DFT (PBEsol) gives HgCdSe2 (P-4m2) (remark: without LO-TO splitting) a highest Γ-point phonon frequency of 181 cm-1.
DFT (PBEsol) predicts that W3Nb (Pm-3m) has a volumetric mass density of 16.22 g/cm^3, a mean nearest-neighbor separation of 2.857 angstrom, an a of 4.040 angstrom and a ⟨dNN⟩ (W site, 12-fold coordination) of 2.857 angstrom.
DFT (PBEsol) gives Pt (+3% biaxial strain parallel to (001)) a calculated electronic band gap of 0.00 eV. In experiments on unstrained Pt (Fm-3m), the band gap is 0 eV (a metal, no gap).
DFT (PBE) predicts that CSi7 (R3m) has a volume of 17.9 Å^3/atom.
DFT (PBEsol) predicts that GaYN2 (P3m1) (remark: doubtful) has a static relative permittivity of 14.4.
DFT (PBE) gives Zn2SrSb2 (P-3m1) an incompressibility of 43 GPa.
PET-OMat-S (machine-learned potential) predicts that B2 AlCo (Pm-3m) (remark: without LO-TO splitting) has a highest Γ-point phonon frequency of 326 cm-1.
DFT (PBEsol) predicts that rutile SnO2 (P42/mnm) (+3% biaxial strain in the (001) plane) has an a of 4.916 angstrom, a c-axis lattice parameter of 3.156 angstrom, a volumetric mass density of 6.561 g/cm^3, a mean nearest-neighbor separation of 2.072 angstrom, a shortest Sn nearest-neighbour distance of 2.072 angstrom and a maximum first-shell Sn–neighbour separation r_max of 2.133 angstrom. Experiment gives unstrained SnO2 (P42/mnm) a = 4.736, c = 3.187 Å (diffraction). Experiment gives unstrained SnO2 (cassiterite, P42/mnm) a density of 6.99 g/cm³ (pure material).